Simulation summary

IrPd₂NiGe₂(001) surface (space group P4̄m2, no. 115), 6.4 Å thick | PBEsol | electron work function 4.7 eV
m-Li₂ZrO₃ | MACE-MPA-0+D3(BJ) (machine-learned potential) | formation enthalpy -2.9 eV/atom [observed: formation enthalpy -1762 kJ/mol, or -3.044 eV/atom (298 K, Kubaschewski's thermochemical tables)]
Sc₄InN₅ (space group I4/mmm, no. 139) | PBE | lowest zone-center optical phonon frequency (negative if imaginary) 109.4 cm⁻¹
TaSiAs (space group P4/nmm, no. 129), Al_Si, 1 out of 8 | PBEsol | unit cell dimension a 3.488 Å | c lattice constant 7.871 Å | mean dopant-site bond length (CN = 8) 2.583 Å | per-atom volume change ΔV/V0 0.717 %
B19 TiPd(100) surface, 11.5 Å thick | r2SCAN (remark: doubtful: it includes the strain energy of another functional's geometry) | surface formation energy 1.9 J/m2
In2AlGaMg2O8 (space group Pm) | LDA | CBM effective mass 0.25 m_e
B₂NP(112̄0) surface (space group P3m1, no. 156), 8.6 Å thick | SCAN | CBM depth below vacuum 3.8 eV
Hf₄Se₃S₅ (space group Cm, no. 8), ultrathin sheet, 3 monolayers | HSE06@PBE | calculated E_gap 1.6 eV
LaPdPt4 (space group Cmmm) | PET-OMat-S (machine-learned potential) | B0 163 GPa
Ge₂NI (space group Pmn2₁, no. 31), ultrathin sheet, layer number N = 1 | HSE06@PBE | calculated smallest direct gap 1.476 eV
tetragonal LiInO₂ | PBE | unit cell dimension a 4.364 Å | c lattice constant 9.496 Å | theoretical density 5.646 g/cm³ | mean nearest-neighbour (NN) spacing 2.189 Å | shortest interatomic distance 2.189 Å [observed: a = 4.316, c = 9.347 Å (tetragonal, α-LiFeO2 type, X-ray diffraction)]
AgTlSe₂(112̄0) surface (space group R3m, no. 160), 4.3 Å thick | PBEsol+D3(BJ) (remark: doubtful: it includes the strain energy of another functional's geometry) | surface formation energy 0.5 J/m2